## tetragonal ordered PtS₀.₅Se₀.₅ [P4̄m2], -1% strain applied along the [110] axis
HSE results
unit-cell edge length a: 3.588 angstrom
lattice parameter c: 6.221 angstrom
ρ: 10.39 g/cm^3
average nearest-neighbor distance ⟨d_NN⟩: 2.355 angstrom
shortest bond length from S to its first coordination sphere: 2.335 angstrom
distance from S to its farthest first-shell neighbor: 2.335 angstrom

## orthorhombic GaAgSc [Cmcm]
r²SCAN results
unit-cell edge length a: 4.460 angstrom
cell parameter along the b axis: 7.718 angstrom
lattice parameter c: 6.421 angstrom
ρ: 6.689 g/cm^3
average nearest-neighbor distance ⟨d_NN⟩: 2.725 angstrom
average distance between Sc and its 14 nearest neighbours: 3.059 angstrom

## orthorhombic AlAgO₂, +4.5% strain applied along the [001] axis
r²SCAN results
unit-cell edge length a: 5.331 angstrom
cell parameter along the b axis: 6.822 angstrom
lattice parameter c: 5.662 angstrom
ρ: 5.382 g/cm^3
average nearest-neighbor distance ⟨d_NN⟩: 1.916 angstrom
shortest bond length from O to its first coordination sphere: 1.764 angstrom
experimental value: AlAgO2 (Pna21): a = 5.431, b = 6.98, c = 5.375 Å (diffraction, on the paper's own axes)

## orthorhombic Al₂NP [Pmc2₁], P = 8 GPa
r²SCAN results
unit-cell edge length a: 3.406 angstrom
cell parameter along the b axis: 5.932 angstrom
lattice parameter c: 5.518 angstrom
ρ: 2.948 g/cm^3
average nearest-neighbor distance ⟨d_NN⟩: 1.991 angstrom
shortest bond length from Al to its first coordination sphere: 1.881 angstrom